Calculated properties

crystal  space group  theory  result  measured
V₂EuCeO₈  I4̄m2, no. 119  DFT (r2SCAN)  Js 0.47 T; degree of spin polarisation at the Fermi energy 100 %  -
MnV3O8  Cm  r2SCAN+U  modulus of elasticity in shear 61.2 GPa; Young's modulus of elasticity 161 GPa; Poisson's ratio σ 0.32; mass density 4.03 g/cm^3; bulk modulus of elasticity 143 GPa; universal elastic anisotropy index 0.55  -
N₂H₁₀P₂O₆  Pccn, no. 56  r2SCAN+rVV10  cell volume per atom 9 A^3/atom  volume 9.74 Å³/atom (210 K, diffraction)
Eu₂CsCl₅  I4/mcm, no. 140  r2SCAN+rVV10  net magnetization 1.8 Bohr magnetons per atom  -
AuNi₂Ba₂  Immm, no. 71  DFT (r2SCAN)  unscreened Drude plasma energy 3.03 eV; minimum Drude plasma frequency over polarization directions 1.74 eV; lowest plasmon frequency 8.64 eV; opaque-surface solar absorptance α_sol 47 %; T_vis of a 10 nm film 29 %; width of the hyperbolic region 0.00 eV  -
CoSmSb₂  P4/nmm, no. 129  DFT (r2SCAN)  modulus of elasticity in shear 42.7 GPa; Young's modulus of elasticity 108 GPa; Poisson's ratio σ 0.26; mass density 8.16 g/cm^3; bulk modulus of elasticity 75.5 GPa; universal elastic anisotropy index 0.06  -
Sc4Ge2C  I4/mmm  DFT (r2SCAN)  2p orbital population per C atom (occupied states) 3.5; occupied C 2p band center relative to the Fermi level -2.96 eV  -
RhPdAs  F-43m  DFT (r2SCAN)  theoretical VBM–CBM gap 0.0 eV  -
C7H5NOS  P-1  r2SCAN+rVV10  E_hull 216 meV per atom; atomisation energy per atom 5.20 eV per atom; mass density 1.60 g/cm^3  -
Ga₂CuMg₃  Ibam, no. 72  DFT (r2SCAN)  Ga quadrupolar coupling constant CQ (absolute value) 25.3 MHz; Ga NQR frequency ν_NQR (highest line) 12.8 MHz  -
NbTl₃Br₂F₆  P3̄m1, no. 164  DFT (r2SCAN)  cell volume per atom 23 A^3/atom  -
BaCaGaGeN  P21/m  DFT (r2SCAN)  stiffness matrix element C11 73.6 GPa; stiffness matrix element C12 25.7 GPa; stiffness matrix element C13 26.4 GPa; stiffness matrix element C22 129 GPa; stiffness matrix element C23 17.2 GPa; stiffness matrix element C33 81.5 GPa  -